Within PW91, C15 HfMo$_{2}$ is found to have a heat of formation of -0.2 eV atom⁻¹. In experiments on it, the formation enthalpy is -19.2 kJ/mol (powder, high-temperature direct synthesis calorimetry). orthorhombic Ga$_{3}$N$_{2}$P (No. 44) was studied in PET-OMAD-S (machine-learned potential), where its heat of formation equals -0.4 eV atom⁻¹. Within RPBE, Ti2TaAl5 (P4/mmm) is found to have a heat of formation of -0.3 eV atom⁻¹. Within DFT (LDA), tetragonal Ti$_{2}$PtAl (No. 139) (remark: doubtful: it includes the strain energy of another functional's geometry) is found to have a heat of formation of -0.7 eV atom⁻¹.